Computed values

We ran r2SCAN+SOC on Sc4Au4CuAg3 (I4mm) and found that its volume is 17.9 Å³ per atom.
When KMgTeI (P3m1) is calculated with mBEEF, the volume is 38.7 Å³ per atom.
When Mg2ZnO3 (I4/mmm) (-1.2% uniaxial strain along [110]) is calculated with r²SCAN, the volume is 9.4 Å³ per atom.
We ran r²SCAN on SrSiN2 (I-42d) and found that its volume is 13.1 Å³ per atom. Experimentally, SrSiN2 (P21/c) has a volume of 13.81 Å³/atom (diffraction).